First-principles data

According to r2SCAN, Mg2PbHgTe4 [P3m1] has an atomic volume of 37.3 Å³ per atom.

At the PET-OMat-S (machine-learned potential) level, ordered AlSb$_{0.25}$As$_{0.75}$ [No. 221] shows a shear modulus (VRH average) of 28.18 GPa, a VRH Young's modulus of 74.90 GPa, a highest zone-center phonon frequency of the computed cell of 288.2 cm^-1, a polycrystalline Poisson's ratio ν (Hill average) of 0.329, a polycrystalline longitudinal sound velocity of 4.862 km/s and a polycrystalline transverse sound velocity of 2.453 km/s.

Measurements on unstrained Co3Ta (Pm-3m) find a volume of 12.36 Å³/atom (diffraction). According to rev-vdW-DF2, γ′-Co$_{3}$Ta (+0.75% biaxial strain in the (001) plane) has an atomic volume of 11.9 Å³ per atom.

At the HSE12s+SOC level, Nb$_{2}$HfCN$_{2}$ [No. 107] shows an atomic volume of 11.1 Å³ per atom.

According to PBEsol+D3(BJ), Mg$_{4}$S$_{2}$SeTe [No. 8] has an atomic volume of 25.5 Å³ per atom.

According to PBEsol, AgYBaTe$_{3}$ [No. 63] (remark: without LO-TO splitting) has a highest-frequency Γ mode without LO–TO splitting of 164 cm^-1.

According to PBEsol, Al$_{2}$Fe$_{2}$La$_{2}$C [No. 12] has an atomic volume of 18.1 Å³ per atom.

At the r2SCAN level, PtB$_{3}$ [No. 187] shows an ab-plane ρ × λ of 12.53 10⁻¹⁶ Ω m² and a ρ$_{0λ}$ along c of 5.878 10⁻¹⁶ Ω m².

At the PBEsol level, elpasolite cesium silver indium chloride (on the lattice of Cs2AgBiCl6) shows an avg. NN distance r$_{NN}$ of 2.830 Å and a mean bond length between the In site and its 6 nearest neighbours of 2.569 Å.

At the MS1 level, ScKS$_{2}$ [No. 166] shows a calculated minimum direct energy gap of 3.113 eV.

According to PET-MAD-S 1.6 (machine-learned potential), In$_{5}$P$_{3}$AsSb [No. 8] (+1.5% biaxial strain in the (001) plane) has a lowest zone-center optical phonon frequency (negative if imaginary) of 44.66 cm^-1.

According to r2SCAN+D3(BJ)-ATM, CdCu$_{2}$GeTe$_{4}$ [No. 121] (-0.8% uniaxial strain along [001]) has a strain energy E$_{s}$ of 0.216 meV/atom and an applied uniaxial stress (σ > 0 for tension) of -0.298 GPa.

At the r2SCAN level, Y2ZrZn [P4mm] (on the lattice of Sc2ZrZn) shows an ab-plane ρ × λ of 10.10 10⁻¹⁶ Ω m² and a ρ$_{0λ}$ along c of 17.15 10⁻¹⁶ Ω m².

At the TM level, Cd$_{2}$KCsP$_{2}$ [No. 164] shows a formation energy of -0.30 eV per atom.

At the PBEsol level, rhombohedral NiMnLa$_{2}$O$_{6}$ shows a formation energy of -2.54 eV per atom.

At the MACE-MPA-0 (machine-learned potential) level, SnZr$_{2}$ [No. 139] shows a lowest zone-center optical phonon frequency (negative if imaginary) of 148.1 cm^-1.